Simulation summary

compound	symmetry	case	measured	theory	remark	result
TiNb2AlC2	#156	-	-	GGA-PBE	-	DOS within ~0.4 eV of EF 0.336 states/eV per atom
Ta3Mo2WN6	#143	-	-	rVV10	doubtful: the average over energy may be far from the value at the Fermi level itself, and can even change the other way	DOS within ~0.4 eV of EF 0.470 states/eV per atom
ordered Si0.5Ge0.5	#8	neutral silicon vacancy (site 3 of 5), 30-atom cell	-	GGA-PBEsol	doubtful	net spin magnetic moment per cell 0.369 Bohr magnetons; highest spin magnetic moment among all atomic sites 0.047 Bohr magnetons
η-AuSn4	Ccce	(110) surface, 5.7 Å film	-	r²SCAN	-	mean nearest-neighbour distance 2.780 Å; slab thickness between the outermost nuclei 4.598 Å; shortest interatomic distance d_min 2.755 Å
Hf3Ge2	P4/mbm	(100) surface, 14.2 Å film	bulk Hf3Ge2 (P4/mbm): band gap = 0 eV (metallic, no gap)	rev-vdW-DF2	-	computed band gap 0.0 eV
Zr3SeS5	-	sheet	-	PET-OMAD-S (machine-learned potential)	-	E_f -1.5 eV atom⁻¹
TiNbO4	#119	(100)-oriented surface, 7.8 Å film	-	BLYP	-	net magnetization 0.0 μ_B/atom
LaAl2Pb2	#164	(10-11)-oriented surface, 10.9 Å film	-	DFT-LDA	-	surface formation energy 0.8 J m⁻²
GeSb2Te4 (GST-124)	#160	sheet, 2 layers	-	vdW-DF2	doubtful	E_vac − E_VBM 4.2 eV
Ni2TlS2	#139	(101)-oriented surface, 3.6 Å film	-	r²SCAN	-	mean nearest-neighbour distance 2.322 Å; slab thickness between the outermost nuclei 2.436 Å; shortest interatomic distance d_min 2.089 Å
1T-SnSe2	P-3m1	sheet, 4 layers	SnSe2 (P-3m1): electron affinity = 5.18 eV (n-type)	DFT-LDA	-	conduction band minimum below the vacuum level 5.5 eV
SnSi4C3Ge2	R3m	(11-20) surface, 5.3 Å film	-	GGA-PBE	-	mean nearest-neighbour distance 2.025 Å; slab thickness between the outermost nuclei 4.884 Å; shortest interatomic distance d_min 1.543 Å